First-principles data

According to GGA-PBEsol, wurtzite InAs [P63mc] (+1.6% uniaxial strain along [0001], other dimensions held) (remark: without LO-TO splitting) has a highest optical phonon frequency at Γ of 207 cm⁻¹. As measured, InAs (P63mc) has a highest zone-centre phonon of 217.2 cm⁻¹ (nanostructure, 78 K, Raman scattering). According to GGA-PBEsol, CaTi2Ir2 [I4/mmm] has a bulk elastic modulus of 138 GPa.